When Y2Mo3O12 (space group R-3c) is calculated with hybrid DFT (HSE06), the calculated least direct gap is 5.52 eV.
When monoclinic W3TeSe5 (space group #8) is calculated with hybrid DFT (HSE06), the calculated least direct gap is 1.68 eV.
When SiP (space group P63/mmc) is calculated with hybrid DFT (HSE06), the calculated least direct gap is 2.66 eV, the density is 2.16 g/cm³ and the energy above competing phases is 13 meV/atom. As measured, SiP (Cmc21) has a band gap of 1.71 eV and a density of 2.4 g/cm³ (powder).
When orthorhombic divanadium pentoxide (space group #62) is calculated with hybrid DFT (HSE06), the calculated least direct gap is 3.39 eV, the density is 2.83 g/cm³ and the energy above competing phases is 9 meV/atom. Experimentally, V2O5 (Pmmn) has a smallest direct gap of 2.3 eV (powder, diffuse reflectance) and a density of 3.357 g/cm³.
When monoclinic Ba2Bi2O5 (space group #14) is calculated with hybrid DFT (HSE06), the calculated least direct gap is 3.00 eV and the calculated band gap with spin-orbit coupling is 2.81 eV.
We ran hybrid DFT (HSE06) on rock-salt chromium(III) nitride and found that its calculated least direct gap is 1.87 eV.
When cubic In4As3P (space group #215) is calculated with hybrid DFT (HSE06), the calculated least direct gap is 0.66 eV and the calculated band gap with spin-orbit coupling is 0.55 eV.
We ran hybrid DFT (HSE06) on trigonal Mg7Ru2O9 (space group #162) and found that its calculated least direct gap is 3.11 eV and its calculated band gap with spin-orbit coupling is 2.89 eV.
When monoclinic Gd2MgZrO6 (space group #14) is calculated with r2SCANh, the calculated least direct gap is 6.01 eV, the density is 7.04 g/cm³ and the energy above competing phases is 31 meV/atom.
We ran HSEsol on Ba12Zn12ZrSnS28 (space group I4/m) and found that its calculated least direct gap is 2.58 eV, its calculated band gap with spin-orbit coupling is 2.48 eV, its density is 4.58 g/cm³ and its energy above competing phases is 14 meV/atom.
We ran DFT (r2SCAN) on Lu2W2O9 (space group Cmc21) and found that its calculated least direct gap is 2.48 eV.
We ran hybrid DFT (HSE06) on NaY2PS2 (space group P-3m1) and found that its calculated least direct gap is 2.40 eV and its calculated band gap with spin-orbit coupling is 1.41 eV.
We ran hybrid DFT (HSE06) on trigonal TiSi2N4 (space group #164) and found that its calculated least direct gap is 2.73 eV.
We ran hybrid DFT (HSE06) on orthorhombic ZnTeO4 (space group #60) and found that its calculated least direct gap is 2.49 eV and its calculated band gap with spin-orbit coupling is 2.49 eV.
We ran hybrid DFT (HSE06) on tetragonal LuGeO3 (space group #92) and found that its calculated least direct gap is 4.94 eV and its calculated band gap with spin-orbit coupling is 4.91 eV.
When NiMnF8 (space group Pmmn) is calculated with hybrid DFT (HSE06), the calculated least direct gap is 3.10 eV.
When monoclinic K6Si2H5S4F (space group #5) is calculated with hybrid DFT (HSE06), the calculated least direct gap is 4.94 eV, the density is 1.78 g/cm³ and the energy above competing phases is 22 meV/atom.
When ScRhTe (space group P63mc) is calculated with hybrid DFT (HSE06), the calculated least direct gap is 0.28 eV and the calculated band gap with spin-orbit coupling is 0.00 eV.
When tetragonal Ba2MgH2O2 (space group #139) is calculated with hybrid DFT (HSE06), the calculated least direct gap is 4.43 eV and the density is 5.19 g/cm³.
We ran hybrid DFT (HSE06) on monoclinic Cs8W3TeO16 (space group #6) and found that its calculated least direct gap is 5.24 eV and its calculated band gap with spin-orbit coupling is 5.25 eV.
We ran hybrid DFT (HSE06) on orthorhombic Na2CuP (space group #63) and found that its calculated least direct gap is 1.49 eV.
We ran HSEsol on zinc aluminate spinel (space group #227) and found that its calculated least direct gap is 6.06 eV, its density is 4.71 g/cm³ and its energy above competing phases is -70 meV/atom. Measurements on it find a density of 4.55 g/cm³ (gahnite, specific gravity of mineral).
When tetragonal caesium uranate (space group #139) is calculated with DFT (r2SCAN), the calculated least direct gap is 2.08 eV.
When rhombohedral RbBiF4 (space group #166) is calculated with r2SCAN+U, the calculated least direct gap is 5.23 eV.